First-principles data

tetragonal La₈Si₅As [I4̄, #82], neutral arsenic-on-silicon antisite (AsSi) (site 1 of 2), pure-element reservoirs, 28-atom supercell by optB88-vdW (remark: doubtful: it includes the strain energy of another functional's geometry) => ΔEf -1.7 eV
hexagonal Mo₃Ru₅ (112̄0) [P6̄m2, #187], film thickness 5.5 Å by r²SCAN => specific surface energy 3.0 J/m²
Sr2RhPtN [P4/mmm], P substituting for N, 1 in 6 by PBEsol => density of states within about 0.4 eV of the Fermi energy 0.427 states/eV per atom
MgLaZnIn [F-43m], (110) surface, 10.2 Å film by PBEsol => specific surface energy 0.9 J/m²
monoclinic Hf₂Ti₂P₅ [C2/m, #12] by PBEsol => heat of formation -1.0 eV per atom
triclinic CuWO₄ by HSE06 (remark: not the ground state) => lattice parameter a 4.798 Å, lattice parameter b 4.876 Å, unit cell dimension c 5.944 Å, theoretical density 7.563 g cm⁻³, mean nearest-neighbour (NN) spacing 1.844 Å, shortest interatomic distance d_min 1.758 Å [lab value: a = 4.71, b = 5.845, c = 4.888 Å (on the paper's own axes), density 7.5 g/cm³ (298 K)]
cubic CoSn [Pm3̄m, #221] by WC => density of states within about 0.4 eV of the Fermi energy 0.766 states/eV per atom, spin polarisation near the Fermi level -42.60 %, highest spin magnetic moment among all atomic sites 0.613 μ_B, spin-orbit-induced magnetic anisotropy energy (positive for an easy axis) 0.000 meV/atom, magnetocrystalline anisotropy energy per unit volume (positive values favor an easy axis) 0.000 MJ/m³, orbital contribution to the magnetic moment of the most magnetic element 0.048 μ_B
tetragonal ordered Hg₀.₂Zn₀.₈Te (100) [I4̄m2, #119], film thickness 8.7 Å by r²SCAN => specific surface energy 0.3 J/m²
orthorhombic ordered InP₀.₂₅As₀.₇₅ (100) [Pmn2₁, #31], film thickness 10.7 Å by PET-MAD-S 1.6 (machine-learned potential) => specific surface energy 0.6 J/m²
SrCu3 [C2/m], La substituting for Sr (20-fold site), 1 in 9 by r2SCAN+D3(BJ) => density of states within about 0.4 eV of the Fermi energy 0.455 states/eV per atom
SrCu [P63/mmc], Pd substituting for Cu (site 2 of 2), 1 in 16 by PBEsol => substitution energy E_sub -1.0 eV
orthorhombic YIrSi [Pnma, #62] by HSE06 (remark: doubtful: it includes the strain energy of another functional's geometry) => heat of formation -1.2 eV per atom
trigonal ordered AgIn₀.₅Ga₀.₅O₂ [P3̄m1, #164], phosphorus substituting for oxygen (PO) (next to 1 Ag and 3 Ga), 1/16 substitution by r²SCAN => total spin magnetic moment of the cell 0.999 μ_B, highest spin magnetic moment among all atomic sites 0.272 μ_B
triclinic InAl₂As₃ [P1, #1], neutral vacancy on the arsenic sublattice (VAs) (site 4 of 6), pure-element reservoirs, 24-atom supercell by PBEsol => ΔEf 2.4 eV
tetragonal La₂Ru₃RhGe₄ [P4̄m2, #115], neutral vacancy on the lanthanum sublattice (VLa), 30 atoms/cell by r²SCAN => average outward displacement of the defect's nearest neighbors -0.009 Å, largest host-atom relaxation distance 0.046 Å
triclinic FrAgSnCl₅F [P1, #1] by PET-MAD-S 1.6+D3(BJ) (machine-learned potential) (remark: doubtful: it relaxed to a cell whose proportions differ from the given one's by over 8%) => V/N 29 Å3/atom
magnesium boron nitride [P4/mmm, #123], substitutional zinc impurity at the boron site, sublattice concentration 1/8 by PBEsol => substitution energy E_sub 2.6 eV
rhombohedral Cs₂K₂CdP₂ (112̄0) [R3̄m, #166], film thickness 5.8 Å by PBEsol => specific surface energy 0.2 J/m²
SrPd2S4 [P21/m], neutral S-on-Pd antisite (site 1 of 2), 28-atom cell by r²SCAN => average outward displacement of the defect's nearest neighbors 0.102 Å, largest host-atom relaxation distance 0.144 Å
HfTi3P2 [I4mm], neutral P vacancy (next to 4 Hf and 5 Ti), 30-atom cell, from the pure elements by PBEsol => ΔEf 5.1 eV
cubic ZrFeNi₄ [F4̄3m, #216] by SOGGA => density of states within about 0.4 eV of the Fermi energy 1.163 states/eV per atom, spin polarisation near the Fermi level -58.22 %, highest spin magnetic moment among all atomic sites 2.827 μ_B
tetragonal IrIn₆ [P4/mmm, #123], copper substituting for iridium (CuIr), 1/4 substitution by SG4 => density of states within about 0.4 eV of the Fermi energy 0.481 states/eV per atom
Mg2Cd3HgTe6 [P3m1], In substituting for Hg, 1 in 4 by r²SCAN (remark: doubtful: the moment doesn't fit the electron count, so bands are partly filled on this k-mesh) => calculated width of the largest electronic gap close to EF 0.813 eV, calculated energy gap between occupied and unoccupied states 0.000 eV
monoclinic MgAg₈In₂ (110) [C2/m, #12], film thickness 8.1 Å by PBEsol => density of states within about 0.2 eV of the Fermi energy 0.313 states/eV per atom
cubic Sr₆NbO₈ [Fm3̄m, #225], neutral vacancy on the oxygen sublattice (VO) (6-fold site), 30 atoms/cell by HISS (remark: doubtful: the run may have ended in a false, metastable or unconverged electronic or spin state) => density of states within about 0.4 eV of the Fermi energy 0.273 states/eV per atom
rhombohedral CaPd₄Ga₂Al (101̄0) [R3̄m, #166], film thickness 3.7 Å by HSE06 => calculated E_gap 0.0 eV
CsTe2O6 [Fd-3m], neutral Cs vacancy, 36-atom cell by PBEsol+D3(BJ) => density of states within about 0.4 eV of the Fermi energy 0.079 states/eV per atom
ScAuSnS2Se [Cmcm] by HSE06 => heat of formation -1.0 eV per atom
La6AgGa [I4/mmm], (100) surface, 8.0 Å film by PBEsol => density of states within about 0.2 eV of the Fermi energy 1.208 states/eV per atom
tetragonal Fr₂AgAuCl₆ (100) [I4/mmm, #139], film thickness 7.2 Å by HSE06 => calculated Eg (direct) 2.662 eV
MgHfAl2 [P4/mmm], neutral Mg vacancy, 32-atom cell, from the pure elements by HSE06 (remark: doubtful: it includes the strain energy of another functional's geometry) => ΔEf 1.2 eV
rhombohedral ScCrAs₂ (112̄0) [R3̄m, #166], film thickness 7.5 Å by PBEsol => density of states within about 0.2 eV of the Fermi energy 0.598 states/eV per atom, spin polarisation near the Fermi level 42.78 %, highest spin magnetic moment among all atomic sites 2.885 μ_B